Calculated properties

Crystal, Symmetry, Case, Theory, Remark, Result, experiment
SiZr, Pm-3m, -, PET-OMAD-S (machine-learned potential), -, average volume per atom 18 Å^3/atom, SiZr (Cmcm): volume 17.49 Å³/atom (diffraction)
B2CdO6Pb, R-3, -, GAM, doubtful: it includes the strain energy of another functional's geometry, formation energy -1.5 eV atom⁻¹, -
BaCuGaPd, R3m, ε_biax = +3% in the (0001) plane, r²SCAN+SOC, -, average DOS within approximately ±0.2 eV of the Fermi level 0.552 states/eV per atom; average band velocity magnitude at E_F 5.336 10⁵ m/s; E_strain 19.86 meV per atom; mean in-plane normal stress in the tension-positive convention 4.418 GPa, -
La3Ni2Au, P4/mmm, -, r2SCAN, -, average volume per atom 24 Å^3/atom, -
NiPbO3, R3c, -, PBEsol, "doubtful: the cells may be in different spin or electronic states, so their differences needn't come from the stated change", average volume per atom 11 Å^3/atom, -
Hf4N, Pm-3m, -, r2SCAN, -, crystal density 13.28 g/cm³; mean NN distance 2.436 angstrom; unit cell dimension a 4.498 angstrom; average first-shell bond length around the Hf site 2.870 angstrom, -
La2TeTl, Cmcm, -, HSE06, -, average volume per atom 34 Å^3/atom, -
Cl4HgTi2, C2/m, under 2 GPa, LDA, without LO-TO splitting, highest phonon wavenumber at q = 0 (without LO–TO splitting) 428 cm^-1, -
CdGaAlSSe3, P1, +2% biaxial strain in the (001) plane, HSE12, -, minimum optical phonon frequency ω_min at the Γ point (imaginary modes negative) 67.04 cm^-1, -
Hf2Nb3V3S12, P1, -, HSE06, -, theoretical bandgap energy 1.3 eV, -
Ta2V3, Fmmm, at 4 GPa, rev-vdW-DF2, -, theoretical bandgap energy 0.0 eV, -
CrHf2N3, Immm, -, LDA, doubtful: it includes the strain energy of another functional's geometry, formation energy -1.6 eV atom⁻¹, -
InIrY2, P4/mmm, -, PBEsol, -, formation energy -0.7 eV atom⁻¹, -
Pb4GeSn3, Cmm2, "+3.6% uniaxial strain along [001], other dimensions held", r2SCAN, -, theoretical bandgap energy 0.0 eV, -
Al2Ga2N5Sb, R3m, -, PBEsol, -, average volume per atom 12 Å^3/atom, -
TaGeSi, C2/c, -, PBEsol, -, formation energy -0.4 eV atom⁻¹, -
Al4AsSb3, P3m1, -, PBEsol, -, formation energy -0.2 eV atom⁻¹, -
Al4InP4Sb, R3m, -, GAM, -, m_e* 0.42 m_0, -
K2TaSCl5, I4mm, on the lattice of Rb2TaSCl5, rev-vdW-DF2, -, theoretical minimum direct band gap 2.086 eV, -
α-Bi2Te3, -, -1.5% uniaxial strain parallel to [11-20], r²SCAN+rVV10, -, E_strain 1.275 meV per atom; axial stress under uniaxial loading (tensile positive) -0.783 GPa, -
Ba2La4SO7, R3m, +4.5% biaxial strain in the (0001) plane, GAM, -, average volume per atom 24 Å^3/atom, -
AuGeO5Ta, C2/c, using the AgGeTaO5 cell parameters, PBEsol, -, minimum optical phonon frequency ω_min at the Γ point (imaginary modes negative) -77.08 cm^-1, -
HfN4Ti2Zr, Pmmm, -, PBEsol, -, average DOS within approximately ±0.2 eV of the Fermi level 0.398 states/eV per atom; isotropic shear modulus μ (Hill approximation) 178.4 GPa; Young's modulus E in the Hill approximation 441.5 GPa; ν_H 0.237; longitudinal sound speed in the polycrystalline material 7.918 km/s; polycrystalline shear wave velocity 4.646 km/s, -
MgSiTe4Tl2, I-42m, -, TASK, -, orientationally averaged effective hole mass (harmonic average) 0.627 m_0, -